spinel cadmium chromium sulfide by r2SCAN+rVV10 → total magnetic moment per atom 0.86 μB/atom [experimental value: saturation moment per atom 0.8571 μB]
NaLuO₂ in #141 by r2SCAN+rVV10 → total magnetic moment per atom 0.00 μB/atom
LiYSF2 in Cmcm by r²SCAN → total magnetic moment per atom 0.00 μB/atom
SbIBr2Cl6 in C2 by r2SCAN+D4 → total magnetic moment per atom 0.00 μB/atom